rhombohedral CsTcF6 (R-3m), +3% (0001) biaxial strain
functional: DFT-r2SCAN
D_calc: 3.856 g/cm³
mean nearest-neighbour (NN) spacing: 2.050 angstrom
d_min(F–first shell): 1.878 angstrom
longest F bond length in the first coordination shell: 1.878 angstrom

monoclinic Zr5PbSe8 (C2/m)
functional: r2SCAN+rVV10
D_calc: 6.511 g/cm³
mean nearest-neighbour (NN) spacing: 2.721 angstrom
cell parameter a: 27.98 angstrom
lattice parameter b: 3.668 angstrom
cell length c: 6.458 angstrom
lattice angle β of the conventional cell: 94.84 °

FePbGe (Pbcm)
functional: DFT-r2SCAN
D_calc: 9.803 g/cm³
mean nearest-neighbour (NN) spacing: 2.698 angstrom
cell parameter a: 6.585 angstrom
lattice parameter b: 6.599 angstrom
cell length c: 5.234 angstrom

cubic Ag12In3Bi (Im-3m), uniaxial [001] strain of -2.4%
functional: DFT-r2SCAN
D_calc: 10.13 g/cm³
mean nearest-neighbour (NN) spacing: 2.931 angstrom
d_min(In–first shell): 2.918 angstrom
longest In bond length in the first coordination shell: 3.028 angstrom
average Poisson strain: 1.229 %

Mo4SnSTe9 (Cm)
functional: r2SCAN+rVV10
D_calc: 6.907 g/cm³
mean nearest-neighbour (NN) spacing: 2.700 angstrom
cell parameter a: 24.05 angstrom
lattice parameter b: 3.543 angstrom
cell length c: 9.544 angstrom
lattice angle β of the conventional cell: 95.61 °

Ag7Sn2 (P-3m1)
functional: DFT-r2SCAN
D_calc: 9.747 g/cm³
mean nearest-neighbour (NN) spacing: 2.866 angstrom
cell parameter a: 4.747 angstrom
cell length c: 8.666 angstrom
mean Sn-site bond distance (CN = 8): 2.907 angstrom

Ba2UCoO6 (Fm-3m)
functional: DFT-PBEsol
D_calc: 7.843 g/cm³
mean nearest-neighbour (NN) spacing: 2.229 angstrom
cell parameter a: 8.269 angstrom
mean Co-site bond distance (CN = 4): 2.051 angstrom
observed: a = 8.374 Å (experimental value quoted from Galasso)

monoclinic Pb3Sb2O8 (C2/m)
functional: r2SCAN+rVV10
D_calc: 7.944 g/cm³
mean nearest-neighbour (NN) spacing: 2.028 angstrom
cell parameter a: 10.99 angstrom
lattice parameter b: 6.461 angstrom
cell length c: 7.977 angstrom
lattice angle β of the conventional cell: 132.9 °
observed: Pb3Sb2O8 (monimolite, Fd-3m): density 6.58 g/cm³ (293 K)

monoclinic TiSn2PtSe8 (P2/m)
functional: HSE06+D3
D_calc: 6.241 g/cm³
mean nearest-neighbour (NN) spacing: 2.557 angstrom
cell parameter a: 6.167 angstrom
lattice parameter b: 7.397 angstrom
cell length c: 6.486 angstrom
lattice angle β of the conventional cell: 90.01 °

orthorhombic LiCoCl3 (Cmc2_1)
functional: r2SCAN+D3(BJ)
D_calc: 2.721 g/cm³
mean nearest-neighbour (NN) spacing: 2.282 angstrom
cell parameter a: 3.649 angstrom
lattice parameter b: 19.05 angstrom
cell length c: 6.048 angstrom
mean Li-site bond distance (CN = 5): 2.499 angstrom

Li2HfSSe2 (C2/m)
functional: DFT-r2SCAN
D_calc: 5.072 g/cm³
mean nearest-neighbour (NN) spacing: 2.523 angstrom
cell parameter a: 20.65 angstrom
lattice parameter b: 3.732 angstrom
cell length c: 6.513 angstrom
lattice angle β of the conventional cell: 93.97 °

trigonal Ga3Al5N7Sb (P3m1)
functional: DFT-r2SCAN
D_calc: 4.576 g/cm³
mean nearest-neighbour (NN) spacing: 1.951 angstrom
cell parameter a: 3.131 angstrom
cell length c: 24.10 angstrom
mean Sb-site bond distance (CN = 4): 3.024 angstrom

rhombohedral PdAu2Sn4 (R-3m)
functional: DFT-r2SCAN
D_calc: 10.04 g/cm³
mean nearest-neighbour (NN) spacing: 2.770 angstrom
cell parameter a: 4.438 angstrom
cell length c: 28.36 angstrom
mean Au-site bond distance (CN = 8): 2.876 angstrom

rhombohedral ZnGeS3 (R-3)
functional: DFT-HSE06
D_calc: 3.757 g/cm³
mean nearest-neighbour (NN) spacing: 2.294 angstrom
cell parameter a: 6.104 angstrom
cell length c: 19.25 angstrom
mean S-site bond distance (CN = 3): 2.355 angstrom

Co2Si3 (P-3m1)
functional: DFT-r2SCAN
D_calc: 5.805 g/cm³
mean nearest-neighbour (NN) spacing: 2.264 angstrom
cell parameter a: 3.804 angstrom
cell length c: 4.614 angstrom
mean first-shell distance at the Si site: 2.473 angstrom

cubic Lu3InC (Pm-3m)
functional: DFT-r2SCAN
D_calc: 9.995 g/cm³
mean nearest-neighbour (NN) spacing: 2.581 angstrom
cell parameter a: 4.766 angstrom
mean In-site bond distance (CN = 12): 3.370 angstrom